Computed values

Task: estimate the EAM (force field) result for AgPdAl2 (Fm-3m, #225).
Answer: stiffness matrix element C11 66.03 GPa, stiffness matrix element C12 90.97 GPa and stiffness matrix element C44 41.38 GPa

As measured, HfGeO4 (I41/a) has a bulk modulus of 242 GPa.
Task: estimate the GGA-PBEsol result for hafnium germanate (HfGeO4) (Cmmm, #65).
Answer: B_0 228 GPa

Task: estimate the HSE06 hybrid DFT result for Ta2CrIr (P4/mmm) (-2.4% biaxial strain in the (001) plane).
Answer: lowest ω_opt(Γ) (< 0 if imaginary) 113.0 cm⁻¹

Measurements on BP (F-43m) find a volume of 11.77 Å³/atom (diffraction).
Task: estimate the HSE06 hybrid DFT result for zinc-blende boron phosphide (F-43m, #216).
Answer: cell volume per atom 11.5 Å³ per atom